DFT results

We ran HSE06 + spin-orbit coupling on electrons in the conduction band of Sr₂CaP₄ (space group Fdd2, no. 43) and found that its S (300 K, doping 1e+18 cm⁻³) is -506 μV/K, its S (300 K, doping 1e+19 cm⁻³) is -314 μV/K, its S (300 K, doping 1e+20 cm⁻³) is -148 μV/K and its S (300 K, doping 1e+21 cm⁻³) is -48 μV/K. When MgMn(CO₃)₂ (space group R3̄, no. 148) (evaluated at temperature T = 600 K) is calculated with r²SCAN+U, the frequency ω at which the normalized cumulative κL reaches 50% is 107 1/cm and the frequency ω at which the normalized cumulative κL reaches 90% is 260 1/cm. When TbPdTl (space group P6̄2m, no. 189) is calculated with DFT-r2SCAN, the Tc for a Coulomb pseudopotential of 0.10 with 4f moments neglected is 3.4 K and the Tc for a Coulomb pseudopotential of 0.16 with 4f moments neglected is 1.8 K. We ran DFT-r2SCAN on trirutile-type magnesium tantalate and found that its optical permittivity ε_opt is 4.69, its ionic dielectric constant ε_ion is 26.7, its refr. index is 2.16, its optical anisotropy Δn is 0.098, its normal-incidence reflectance below the band gap is 0.135 and its αel is 13.5 Å³ per formula unit. Experiment gives it a refractive index of 2.07 (in the basal plane, direct focusing in a polarizing microscope). When electrons in the conduction band of InGaF₆ (space group R3̄, no. 148) is calculated with r²SCAN + spin-orbit coupling, the largest ratio of power factor to scattering time at 300 K is 3.0 ×10¹⁰ W/(m K² s), the largest ratio of power factor to scattering time at 600 K is 8.4 ×10¹⁰ W/(m K² s) and the largest ratio of power factor to scattering time at 900 K is 15 ×10¹⁰ W/(m K² s). When Tl2O (space group R-3m) is calculated with r²SCAN+rVV10, the vibrational Helmholtz energy A_vib at 50 K is 20 meV/atom, the vibrational Helmholtz energy A_vib at 100 K is 11 meV/atom, the vibrational Helmholtz energy A_vib at 200 K is -20 meV/atom, the vibrational Helmholtz energy A_vib at 298 K is -63 meV/atom, the vibrational Helmholtz energy A_vib at 600 K is -237 meV/atom and the vibrational Helmholtz energy A_vib at 1000 K is -528 meV/atom. When mobile holes (h⁺) in Cu₂BeGeS₄ (space group I4̄2m, no. 121) is calculated with HSE06 + spin-orbit coupling, the S (600 K, doping 1e+18 cm⁻³) is 632 μV/K, the S (600 K, doping 1e+19 cm⁻³) is 435 μV/K, the S (600 K, doping 1e+20 cm⁻³) is 244 μV/K and the S (600 K, doping 1e+21 cm⁻³) is 102 μV/K. When electrons in the conduction band of In₃GaO₆ (space group Cmc2₁, no. 36) is calculated with HSE06 + spin-orbit coupling, the S (600 K, doping 1e+18 cm⁻³) is -386 μV/K, the S (600 K, doping 1e+19 cm⁻³) is -198 μV/K and the S (600 K, doping 1e+20 cm⁻³) is -62 μV/K. When holes in La2SiO4(CO3) (space group P-1) is calculated with HSE06 + spin-orbit coupling, the S (600 K, doping 1e+18 cm⁻³) is 714 μV/K, the S (600 K, doping 1e+19 cm⁻³) is 515 μV/K, the S (600 K, doping 1e+20 cm⁻³) is 318 μV/K and the S (600 K, doping 1e+21 cm⁻³) is 131 μV/K. We ran DFT-r2SCAN on CaAgVO4 (space group Pnma) (remark: without LO-TO splitting) and found that its highest-frequency Γ mode without LO–TO splitting is 889 1/cm. We ran DFT-r2SCAN on CuGaSeS (space group I2₁2₁2₁, no. 24) (remark: without LO-TO splitting) and found that its highest-frequency Γ mode without LO–TO splitting is 333 1/cm. We ran r²SCAN and r²SCAN+rVV10 on Mg3In2S6 (space group R3) and found that its highest infrared-active longitudinal optical mode frequency is 429 1/cm.